DFT results

Compound; Space group; Case; Theory; Remark; Magnetic moment per atom [μ_B/atom]; expt.
BaEr₂NiO₅; Immm; -; HISS; -; 0.89; -
LiCrSe₂; -; film with its surfaces parallel to the (11-20) planes, about 7 Å thick ({110} on the underlying cubic axes); EV93; -; 0.75; -
Pu₂Pt; Pnma; -; GGA-PBEsol; -; 3.86; -
CoNi₄(001); I4/m; 5.2 Å film; GGA-PBEsol; -; 0.94; -
CePd₂In(10-10); P6₃/mmc; 4.0 Å film; r2SCAN meta-GGA; -; 0.30; -
Pd₄Ni₅(110); I4/mmm; 11.0 Å film; HSE06 hybrid DFT; doubtful: the run may have ended in a false, metastable or unconverged electronic or spin state; 0.69; -
Fe₄Co₅; I4/mmm; -; r2SCAN meta-GGA; -; 2.30; -
Rh₅NiAl₄; P4/mmm; -; r²SCAN+rVV10; -; 0.18; -
MnGe₂; Fmmm; -; r2SCAN meta-GGA; -; 0.96; -
Sr2CoMoO6; I4/m; -; r2SCAN meta-GGA; -; 0.30; -
TiTa₂Te₄(110); C2/m; 6.9 Å film; r2SCAN meta-GGA; -; 0.27; -
VHf₂SeS₅; Cm; -; rVV10; -; 0.11; -
L10 NiFe(110); -; 7.0 Å film; r²SCAN+rVV10; -; 1.79; -
Ba₂VS₄; P2₁/m; -; GGA-PBEsol; -; 0.14; -
UAsS(100); P4/nmm; 9.5 Å film; GGA-PBEsol; -; 0.75; -
V₂AgO₆(110); P-1; 9.9 Å film; r2SCAN meta-GGA; -; 0.11; -
FeCoNi6; Fm-3m; -; rVV10; -; 1.01; -
L10 NiPt; -; -; r2SCAN meta-GGA; -; 0.61; Ni0.5Pt0.5 (alloy, Fm-3m): saturation moment per atom 0.22 μB (average moment per atom)
FePt₃Ni₃(11-20); R3m; 4.0 Å film; r2SCAN meta-GGA; -; 1.08; -
trivanadium tetrasulfide; C2/m; -; BLYP; -; 0.29; -
CoNi₂; -; film with its surfaces parallel to the (001) planes, about 10 Å thick; AM05; -; 1.05; -
Y₂CoZn(110); P4/mmm; 4.8 Å film; BLYP; -; 0.00; -
FeCo₅Pd₂(11-20); P3m1; 6.4 Å film; r2SCAN meta-GGA; -; 1.67; -
MnRhIrSi; F-43m; -; GGA-PBEsol; -; 1.20; -